First-principles data

Compound	Symmetry	Theory	Average volume per atom [Å3/atom]	experiment
Br5 Cl1 Cs2 Th1	I4mm, tetragonal	r2SCAN+rVV10	37	-
C8H15F6N2P	P21/m, monoclinic	r2SCAN+rVV10	9	-
Ag1 Co2 Sc8	Imm2, orthorhombic	r2SCAN meta-GGA	20	-
Bi3 K1 Li2 S6	C2/m, monoclinic	r2SCAN meta-GGA	24	-
C5H7N3O4	P-1	r2SCAN+rVV10	9	volume 9.92 Å³/atom (173 K, diffraction)
Au1 Na1 Te3 U1	Cmcm, orthorhombic	r2SCAN+rVV10	30	-
La2RhZn4Ga3	P-4m2	r2SCAN meta-GGA	19	-
Bi1 In1 Ir1 O6	P-31c, trigonal	r2SCAN meta-GGA	13	-